r²SCAN run on Sn3C (space group R-3m) finished: atomic volume = 23.5 Å³ per atom
AM05 run on CuAu-ordered Ga₂PAs finished: atomic volume = 21.4 Å³ per atom
rVV10 run on GeSSe (space group No. 65) finished: atomic volume = 26.0 Å³ per atom
WC run on Al2BAs3 (space group P3m1), at 1.5 GPa finished: atomic volume = 19.5 Å³ per atom
r²SCAN run on LiZn₂AlO₄ (space group No. 121) finished: atomic volume = 10.9 Å³ per atom
r²SCAN run on Na2MgCl4 (space group Cmmm) finished: atomic volume = 24.0 Å³ per atom
AM05 run on Ti4FeZn (space group P4/mmm) finished: atomic volume = 14.7 Å³ per atom
rev-vdW-DF2 run on SrAsH (space group No. 11) finished: atomic volume = 22.3 Å³ per atom
HISS run on K2SnSeTe (space group P21/m) finished: atomic volume = 39.5 Å³ per atom
r²SCAN run on LuTi₂Ga₄ (space group No. 139) finished: atomic volume = 17.1 Å³ per atom
GGA-PBEsol run on Pb3Hf2ZrO9 (space group P3m1) finished: atomic volume = 14.3 Å³ per atom
EAM (force field) run on AgCu₈ (space group No. 139) finished: atomic volume = 12.5 Å³ per atom
GGA-PBEsol run on HfTiGe2 (space group P2/m) finished: atomic volume = 16.9 Å³ per atom
GGA-PBEsol run on ScSb (space group P63/mmc), at 0.5 GPa finished: atomic volume = 24.8 Å³ per atom; vs lab value: ScSb (Fm-3m) at ambient pressure: volume = 25.05 Å³/atom (diffraction)
r2SCAN+rVV10 run on TaNbW₃ (space group No. 107) finished: atomic volume = 16.5 Å³ per atom
r2SCAN+SOC run on PtIr₂Cu₃ (space group No. 187), under biaxial strain of +0.75% in the (0001) plane finished: atomic volume = 13.5 Å³ per atom
GGA-PBEsol run on LiInSe2 (space group R-3m) finished: atomic volume = 21.1 Å³ per atom
HSE run on PdBr₄ (space group No. 109) (remark: doubtful: it relaxed to a cell whose proportions differ from the given one's by over 8%) finished: atomic volume = 28.6 Å³ per atom
r²SCAN run on LaHfTaO₆ (space group No. 102) finished: atomic volume = 13.8 Å³ per atom
PET-OMat-S (machine-learned potential) run on InAlSb₂ (space group No. 160) finished: atomic volume = 33.2 Å³ per atom
HSE run on ZrNbSi2 (space group P21/m) finished: atomic volume = 16.3 Å³ per atom
MS1 run on shcherbinaite (vanadia), under biaxial strain of -1.5% in the (100) plane finished: atomic volume = 12.7 Å³ per atom; vs lab value: unstrained V2O5 (Pmmn): volume = 12.65 Å³/atom (diffraction)
HSE run on stannite-type copper cadmium tin sulphide finished: atomic volume = 21.5 Å³ per atom
HSE run on C15 LaNi₂ finished: atomic volume = 16.4 Å³ per atom; vs lab value: volume = 16.29 Å³/atom (diffraction)